DFT results

D022 tantalum trialuminide (I4/mmm), +2% axial strain along [001] at fixed cross-section by PET-OMat-S (machine-learned potential) → wavenumber of the lowest-lying optical phonon at the Brillouin zone centre (negative if imaginary) 156.3 1/cm
CuSn3O4 (P4mm), at 3 GPa by DFT (LDA) → density of states N(E) averaged over approximately E<sub>F</sub> ± 0.2 eV 0.212 states/eV per atom
2H delafossite copper(I) gallium oxide, +1% biaxial strain parallel to (0001) by AM05 → theoretical E<sub>g</sub>^dir 1.637 eV [observed: unstrained CuGaO2 (Pna21): band gap = 1.47 eV (powder, diffuse reflectance absorption edge)]
Ga<sub>2</sub>NP (P3m1) by PET-OMAD-S (machine-learned potential) → elastic constant C<sub>44</sub> 47.72 GPa
ZrCo2 (Fd-3m), +0.5% biaxial strain in the (001) plane by EAM (force field) → volume per atom 13.9 Å³/atom [observed: unstrained ZrCo2 (Fd-3m): volume = 13.89 Å³/atom (diffraction)]
HfWN<sub>2</sub> (hafnium tungsten nitride) (P3m1) by DFT-PBEsol → unit-cell edge length a 3.136 Å, c-axis length 6.061 Å, density ρ 12.56 g cm⁻³, avg. NN distance r<sub>NN</sub> 1.994 Å
GeSe<sub>2</sub> (germanium(IV) selenide) (Fdd2), (001) plane strained biaxially by +2.25%, remaining dimensions unchanged by DFT-r2SCAN (remark: doubtful) → hole effective mass m<sub>h</sub>* harmonically averaged over directions 2.727 m₀
beta-niobium subnitride by PET-OMat-S (machine-learned potential) → heat of formation -0.88 eV per atom [observed: formation enthalpy = -255.6 kJ/mol (298.15 K, combustion bomb calorimetry)]
MgCdSSe (Pmm2), -1% biaxial strain parallel to (001) by PET-OMAD-S (machine-learned potential) → E<sub>strain</sub> 0.674 meV/atom, average of the two in-plane principal stresses (tension taken as positive) -0.437 GPa
VTaNbC<sub>3</sub> (vanadium tantalum niobium carbide) (I4mm) by SevenNet-l3i5 (machine-learned potential) (remark: without LO-TO splitting) → highest phonon wavenumber at q = 0 (without LO–TO splitting) 762 1/cm
MnZnO<sub>2</sub> (manganese zinc oxide) (P-6m2) by MACE-MPA-0 (machine-learned potential) (remark: not the ground state) → volume per atom 12.7 Å³/atom
TaPt3 (Pm-3m) by DFT-PBEsol → compression modulus 292 GPa
Al<sub>5</sub>P<sub>2</sub>As<sub>2</sub>Sb (R3m) by GFN1-xTB (tight binding) → volume per atom 22.1 Å³/atom
B2 LuAu, +1% biaxial strain parallel to (001) by SevenNet-0 (machine-learned potential) → E<sub>strain</sub> 0.985 meV/atom, average of the two in-plane principal stresses (tension taken as positive) 0.725 GPa
Nb6PtAl (P-4m2) by DFT-PBEsol → density ρ 9.573 g cm⁻³, avg. NN distance r<sub>NN</sub> 2.623 Å, unit-cell edge length a 5.125 Å, c-axis length 10.30 Å, ⟨d⟩ from the Nb site to its 14 NNs 2.983 Å
MoSTe, sheet by CHGNet 0.3.0 (machine-learned potential) → average in-plane Young's modulus Y<sub>2D</sub> 44.31 N/m
Na<sub>3</sub>Li<sub>3</sub>P<sub>2</sub> (sodium lithium phosphide) (Pmmm) by MACE-MPA-0 (machine-learned potential) → wavenumber of the lowest-lying optical phonon at the Brillouin zone centre (negative if imaginary) -62.04 1/cm
Li<sub>2</sub>PtGa intermetallic (F-43m) by DFT-PBEsol → unit-cell edge length a 5.985 Å, density ρ 8.633 g cm⁻³, avg. NN distance r<sub>NN</sub> 2.592 Å [observed: a = 6.069 Å (diffraction)]
In<sub>2</sub>GaAlP<sub>4</sub> (indium gallium aluminum phosphide) (Cm) by DFT-r2SCAN → volume per atom 22.9 Å³/atom
In<sub>2</sub>GaPAs<sub>2</sub> (Cm) by DFT-PBE (remark: doubtful: it includes the strain energy of another functional's geometry) → heat of formation -0.27 eV per atom
cubic BaZrO3 (Pm-3m), -2.4% uniaxial strain along [110], other dimensions held by DFT-PBE → electron effective mass m* 0.48 m₀
Hf3Zr2B4N (R3m) by SevenNet-l3i5 (machine-learned potential) → heat of formation -0.71 eV per atom
Zn<sub>5</sub>Se<sub>3</sub>Te<sub>2</sub> (Imm2), uniaxially strained by +2% along [001] by SevenNet-0 (machine-learned potential) → volume per atom 26.0 Å³/atom
WMo3S8 (Cm) by PBE+D3(BJ) (remark: without LO-TO splitting) → highest phonon wavenumber at q = 0 (without LO–TO splitting) 468 1/cm
ScBO<sub>3</sub> (scandium orthoborate) (Pmmn) by MACE-MPA-0 (machine-learned potential) → compression modulus 129 GPa [observed: ScBO3 (R-3c): bulk modulus = 166 GPa (synchrotron powder XRD in a diamond anvil cell at room temperature)]
In6As5Sb (Cm) by DFT-PBE (remark: doubtful: it includes the strain energy of another functional's geometry) → heat of formation -0.20 eV per atom
SiO2 (P6222), +2.4% biaxial strain in the (10-10) plane by non-SCC DFTB (tight binding) → E<sub>strain</sub> 10.00 meV/atom, average of the two in-plane principal stresses (tension taken as positive) 5.124 GPa
TaSbSe5 (I4mm) by DFT (LDA) (remark: doubtful: it includes the strain energy of another functional's geometry) → heat of formation 0.26 eV per atom
AuCuSn2 (P-3m1), -4.5% uniaxial strain along [1-100], other dimensions held by PET-MAD-S 1.6 (machine-learned potential) → E<sub>strain</sub> 15.32 meV/atom, σ (uniaxial, tension positive) -5.478 GPa
K<sub>2</sub>TlIn intermetallic (F-43m), uniaxially strained by -2.4% along [110] by DFT-PBE → volume per atom 34.2 Å³/atom
In<sub>2</sub>GaAlO<sub>6</sub> (indium gallium aluminum oxide) (P-6m2) by PBE+D4 → theoretical E<sub>g</sub>^dir 2.088 eV
WO3 (P4/nmm), at 8 GPa by DFT-r2SCAN → density ρ 7.153 g cm⁻³, avg. NN distance r<sub>NN</sub> 1.821 Å, closest interatomic contact involving tungsten 1.759 Å [observed: WO3 (P21/c) at ambient pressure: density = 7.16 g/cm³]